Compound; Symmetry; System; Functional; Remark; Result; measured
HfTiGe2; Amm2; -; r²SCAN; -; "density of electronic states g(E) within roughly 0.2 eV on either side of the Fermi level 0.373 states/eV per atom; average vF 4.401 10⁵ m/s"; -
AlMo; P4/mmm; -; PBE; -; "density of electronic states g(E) within roughly 0.2 eV on either side of the Fermi level 0.692 states/eV per atom; average vF 6.603 10⁵ m/s"; -
α-Ti; P63/mmc; -0.8% biaxial strain in the (0001) plane; vdW-DF-C09; -; "density of electronic states g(E) within roughly 0.2 eV on either side of the Fermi level 1.038 states/eV per atom; average vF 2.811 10⁵ m/s; strain energy Es 1.518 meV per atom; ⟨σ∥⟩ (tension positive) -1.838 GPa"; -
Ba₂MnReSb₄; I-4m2, no. 119; +1.5% strain along the [110] axis, no transverse cell relaxation; PBE; -; "density of electronic states g(E) within roughly 0.2 eV on either side of the Fermi level 0.574 states/eV per atom; spin polarization near the Fermi level -5.66 %; maximum local spin moment 3.299 μB; strain energy Es 1.884 meV per atom; axial stress under uniaxial loading (tensile positive) 1.314 GPa"; -
NbC; P-6m2, no. 187; same cell size and shape as NbN; PBEsol; -; "density of electronic states g(E) within roughly 0.2 eV on either side of the Fermi level 0.713 states/eV per atom; average vF 4.140 10⁵ m/s; VRH shear modulus G 131.1 GPa; VRH-averaged elastic modulus E 351.1 GPa; c11 591.0 GPa; c12 259.5 GPa"; unstrained NbC (Fm-3m): shear modulus 182 GPa, Young's modulus 580 GPa
As; Cmce, no. 64; +3% strain along the [001] axis, no transverse cell relaxation; LDA (VWN); -; density of electronic states g(E) within roughly 0.2 eV on either side of the Fermi level 0.057 states/eV per atom; -
Ta2W3CN4; Amm2; -; optB88-vdW; -; density of electronic states g(E) within roughly 0.2 eV on either side of the Fermi level 0.332 states/eV per atom; -
LuNi₅; P6/mmm, no. 191; -; PBEsol; -; "density of electronic states g(E) within roughly 0.2 eV on either side of the Fermi level 1.048 states/eV per atom; spin polarization near the Fermi level -19.01 %; maximum local spin moment 0.316 μB"; -
CsRbPbBrI₅; Imm2, no. 44; -; PBE+D3(BJ); doubtful; density of electronic states g(E) within roughly 0.2 eV on either side of the Fermi level 0.340 states/eV per atom; -
VPtTe₄; P2/m, no. 10; uniaxially strained by +0.75% along [001]; LDA; -; "density of electronic states g(E) within roughly 0.2 eV on either side of the Fermi level 0.650 states/eV per atom; spin polarization near the Fermi level 53.09 %; maximum local spin moment 1.614 μB"; -
LiMoN₂; R3m, no. 160; -; PBEsol; -; "density of electronic states g(E) within roughly 0.2 eV on either side of the Fermi level 0.633 states/eV per atom; average vF 2.977 10⁵ m/s"; -
ordered Hg₀.₅Mg₀.₅Se₀.₅Te₀.₅; P4/mmm, no. 123; -; r²SCAN; -; "density of electronic states g(E) within roughly 0.2 eV on either side of the Fermi level 0.232 states/eV per atom; average vF 7.717 10⁵ m/s"; -
BaTaS₃; P6₃/mmc, no. 194; -; PBE; -; density of electronic states g(E) within roughly 0.2 eV on either side of the Fermi level 0.311 states/eV per atom; -
AgCu₂Al₃; P2/m, no. 10; strained +2.25% in shear between [100] and [010]; PBEsol; -; "density of electronic states g(E) within roughly 0.2 eV on either side of the Fermi level 0.313 states/eV per atom; strain energy Es 0.726 meV per atom"; -
CuBSe₂; Cm, no. 8; at a pressure of 5 GPa; optB88-vdW; -; "density of electronic states g(E) within roughly 0.2 eV on either side of the Fermi level 0.374 states/eV per atom; average vF 4.029 10⁵ m/s"; -
PtFeNi₆; Fm-3m, no. 225; +1.5% equibiaxial strain in (001); LDA (VWN); -; "density of electronic states g(E) within roughly 0.2 eV on either side of the Fermi level 1.183 states/eV per atom; spin polarization near the Fermi level -66.77 %; maximum local spin moment 2.944 μB"; -
L10 NiPt; -; -; LDA; -; "density of electronic states g(E) within roughly 0.2 eV on either side of the Fermi level 1.861 states/eV per atom; average vF 2.921 10⁵ m/s; spin polarization near the Fermi level -20.36 %; maximum local spin moment 0.407 μB"; Ni0.5Pt0.5 (alloy, Fm-3m): ordered moment 0.28 μB (for Ni, magnetic diffuse neutron scattering)
Sr₂TiNbO₆; P4/mmm, no. 123; same cell size and shape as Sr₂ZrNbO₆; r²SCAN; -; density of electronic states g(E) within roughly 0.2 eV on either side of the Fermi level 0.238 states/eV per atom; -
LuN; Fm-3m, no. 225; +1.6% equibiaxial strain in (001); WC; -; density of electronic states g(E) within roughly 0.2 eV on either side of the Fermi level 0.038 states/eV per atom; -
NiFe; R-3m; -; r²SCAN; -; "density of electronic states g(E) within roughly 0.2 eV on either side of the Fermi level 0.824 states/eV per atom; average vF 3.897 10⁵ m/s; spin polarization near the Fermi level -67.72 %; maximum local spin moment 2.781 μB"; Fe0.5Ni0.5 (alloy, Fm-3m): ordered moment 2.54 μB (single crystal, for Fe, 300 K, disordered, neutron scattering)
omega-phase Nb; -; -; PBE; doubtful: the average over energy may be far from the value at the Fermi level itself, and can even change the other way; density of electronic states g(E) within roughly 0.2 eV on either side of the Fermi level 0.994 states/eV per atom; -
SbTaBi₂F₂; P-6m2, no. 187; -; PBE+D3(BJ); -; density of electronic states g(E) within roughly 0.2 eV on either side of the Fermi level 0.370 states/eV per atom; -
ordered HfSSe₀.₅Te₀.₅; P3m1, no. 156; -; rev-vdW-DF2; -; density of electronic states g(E) within roughly 0.2 eV on either side of the Fermi level 0.358 states/eV per atom; -
Co₂GaSn; P4/mmm, no. 123; at a pressure of 6 GPa; PBE; doubtful: the average over energy may be far from the value at the Fermi level itself, and can even change the other way; "density of electronic states g(E) within roughly 0.2 eV on either side of the Fermi level 0.433 states/eV per atom; spin polarization near the Fermi level 21.89 %"; -
BaYAs; I4/mmm; +2% biaxial strain in the (110) plane, other dimensions held; PBE; -; "density of electronic states g(E) within roughly 0.2 eV on either side of the Fermi level 1.062 states/eV per atom; strain energy Es 8.728 meV per atom; ⟨σ∥⟩ (tension positive) 2.305 GPa"; -
TaVS₅; Pm, no. 6; -; LDA; -; density of electronic states g(E) within roughly 0.2 eV on either side of the Fermi level 0.505 states/eV per atom; -
PtNiGeSi; P21/m; +1% uniaxial strain along [100]; PBEsol; -; density of electronic states g(E) within roughly 0.2 eV on either side of the Fermi level 0.367 states/eV per atom; -
In; I4₁/amd, no. 141; -; PBE; -; "density of electronic states g(E) within roughly 0.2 eV on either side of the Fermi level 0.551 states/eV per atom; average vF 12.60 10⁵ m/s"; -
Cr₄C₃N; Pm-3m, no. 221; same cell size and shape as Nb₄C₃N; PBEsol; -; "density of electronic states g(E) within roughly 0.2 eV on either side of the Fermi level 0.535 states/eV per atom; spin polarization near the Fermi level 57.09 %; maximum local spin moment 2.401 μB"; -
WMo4C5; Amm2; -0.8% biaxial strain in the (001) plane; PBEsol; -; "density of electronic states g(E) within roughly 0.2 eV on either side of the Fermi level 0.203 states/eV per atom; strain energy Es 3.529 meV per atom; ⟨σ∥⟩ (tension positive) -7.048 GPa"; -
AgCuAl₃; P2/m, no. 10; uniaxially strained by +1% along [100]; PBEsol; -; "density of electronic states g(E) within roughly 0.2 eV on either side of the Fermi level 0.271 states/eV per atom; strain energy Es 0.648 meV per atom; axial stress under uniaxial loading (tensile positive) 1.244 GPa"; -
ordered Hf₀.₅Zr₀.₅C; P4/mmm, no. 123; uniaxially strained by -3% along [100]; PBE; -; "density of electronic states g(E) within roughly 0.2 eV on either side of the Fermi level 0.137 states/eV per atom; strain energy Es 15.58 meV per atom; axial stress under uniaxial loading (tensile positive) -13.13 GPa"; -